DFT results

Crystal & Space group & System & Functional & Remark & Result & measured \\
\hline
GaH3 & Fd-3m & - & PBE+D3 & - & modulus of rigidity (Hill average) 29.30 GPa; modulus of elasticity (Hill average) 67.75 GPa; second-order elastic constant C11 64.89 GPa; second-order elastic constant C12 16.85 GPa; second-order elastic constant C44 33.45 GPa & - \\
InGaN2 & P-4m2 & Eu atom occupying an In lattice site (Eu(In)), ε_biaxial = -0.5%, strain plane (001) in the ordered-cell basis, Eu doping level 25% & hybrid DFT (HSE06) & - & calculated largest gap near EF 1.351 eV; calculated highest occupied to lowest unoccupied eigenvalue gap 1.351 eV; net spin magnetisation per cell 6 Bohr magnetons; maximum local spin moment 5.857 Bohr magnetons & In0.5Ga0.5N (alloy, wurtzite, P63mc): band gap 1.75 eV (film, 295 K, optical absorption) \\
TiNbRu2 & Fm-3m & neutral Nb vacancy (V(Nb)), relative to the pure elements, supercell of 32 atoms & rev-vdW-DF2 & - & E_form 1.1 eV & - \\
In2CS (11-20) surface & R3m & film 7.7 angstroms in thickness & DFT (PBE) & - & surface energy per unit area 0.7 J m⁻² & - \\
CaMgTe2 (11-20) surface & P3m1 & film 7.1 angstroms in thickness & DFT (PBEsol) & - & ionization potential 5.3 eV & - \\
Pb4SnSe5 (100) surface & I4/mmm & film 4.3 angstroms in thickness & DFT (PBEsol) & - & mean nearest-neighbour (NN) spacing 2.803 Å; distance between the top and bottom atomic planes of the slab 2.315 Å; min. internuclear distance 2.763 Å & - \\
Sc2O3 & P-3m1 & - & DFT (r2SCAN) & - & calculated minimum direct band gap 4.421 eV & Sc2O3 (Ia-3): band gap 6.0 eV (approximate) \\
PtNiGe2 (010) surface & Pmc2_1 & film 11.9 angstroms in thickness & PET-OMat-S (machine-learned potential) & - & surface energy per unit area 1.4 J m⁻² & - \\
ScBi2FeO6 & R3 & - & DFT (r2SCAN) & not the ground state & modulus of rigidity (Hill average) 38.72 GPa; modulus of elasticity (Hill average) 102.5 GPa; second-order elastic constant C11 202.7 GPa; second-order elastic constant C12 107.4 GPa; second-order elastic constant C13 39.58 GPa; second-order elastic constant C33 134.8 GPa & - \\
In2Al3P2As3 & R3m & - & PET-OMat-S (machine-learned potential) & - & V/N 25 A^3/atom & - \\
1T-SnSe2 & P-3m1 & nanosheet, 3 monolayers & PBE+D3 & - & CBM depth below vacuum 5.4 eV & SnSe2 (P-3m1): electron affinity 5.18 eV (n-type) \\
In5As4Sb & R3m & (11-20) surface, 8.7 Å film & LAK & - & calculated electronic band gap 1.3 eV & - \\
PbSiC2 & R3m & neutral Si-on-Pb antisite, under -1% of biaxial strain in the (0001) plane (on the ordered crystal's own axes), 28-atom cell & HSE06@PBE & - & calculated largest gap near EF 1.428 eV; calculated highest occupied to lowest unoccupied eigenvalue gap 1.428 eV & - \\
hcp Co (0001) surface & P6_3/mmc & film 11.9 angstroms in thickness & DFT (PBEsol) & - & mean density of states in a window of roughly ±0.2 eV centred on EF 0.812 states/eV per atom; spin polarization near the Fermi level -63.08 %; maximum local spin moment 1.796 Bohr magnetons & - \\
Pt2SSe2Te & P3m1 & As substituting for S, 1 in 4 & r2SCAN+rVV10 & doubtful: it includes the strain energy of another functional's geometry & energy of substitution 0.0 eV & - \\
MnPdGe & P-62m & (10-10) surface, 10.0 Å film & DFT-LDA & - & surface energy per unit area 1.8 J m⁻² & - \\
1T-PtSSe & - & neutral S on the Se site (S(Se)), relative to the pure elements, supercell of 27 atoms & PET-MAD-S 1.6 (machine-learned potential) & doubtful: it includes the strain energy of another functional's geometry & E_form -0.1 eV & - \\
cubic Mg2Ge (111) surface & - & film 14.7 angstroms in thickness & DFT (PBEsol) & - & surface energy per unit area 0.6 J m⁻² & - \\
InCr3O4Cl4 & Fmm2 & - & rev-vdW-DF2 & - & magnetic moment 0.8 μB/atom & - \\
Hf3Ti & Imm2 & - & DFT (PBEsol) & - & V/N 20 A^3/atom & - \\
PdNi (100) surface & C2/m & film 12.8 angstroms in thickness & DFT-LDA & - & work function 5.3 eV & - \\
rhombohedral WS2 & - & nanosheet, 3 monolayers & rev-vdW-DF2 & doubtful & CBM depth below vacuum 4.0 eV & - \\
NaCl-type YbS & - & - & MACE-MPA-0 (machine-learned potential) & - & V/N 23 A^3/atom & volume 22.87 Å³/atom (diffraction) \\
CoRhAgCu & P1 & - & MACE-MPA-0 (machine-learned potential) & - & formation enthalpy 0.2 eV atom⁻¹ & - \\
B2 WMo & Pm-3m & (110) surface, 4.5 Å film & DFT (PBE) & - & work function 4.5 eV & - \\
A-type Lu2O3 & P-3m1 & (10-11) surface, 8.1 Å film & MACE-MPA-0+D3(BJ) (machine-learned potential) & - & surface energy per unit area 1.3 J m⁻² & - \\
zinc-blende ZnSe & F-43m & (110) surface, 4.0 Å film & DFT (PBE) & doubtful: it includes the strain energy of another functional's geometry & surface energy per unit area 0.2 J m⁻² & surface energy 0.6 J/m² ((110) face, fracture energy, fracture experiments) \\
GeSb2Te4 & R3m & nanosheet, 1-layer-thick film & DFT (PBE) & doubtful & ionization potential 4.6 eV & - \\
FeCo2Pt (110) surface & Pmmm & film 6.3 angstroms in thickness & DFT (PBEsol) & - & magnetic moment 1.7 μB/atom & - \\
LiGaSSe (100) surface & Pmn2_1 & film 5.8 angstroms in thickness & DFT (PBE) & - & ionization potential 5.7 eV & - \\
InGa5P3Sb2As & Pm & - & PET-OMat-S (machine-learned potential) & - & V/N 25 A^3/atom & - \\
Ta2NbGe6 (001) surface & C222 & film 20.4 angstroms in thickness & DFT (PBE) & - & work function 4.4 eV & - \\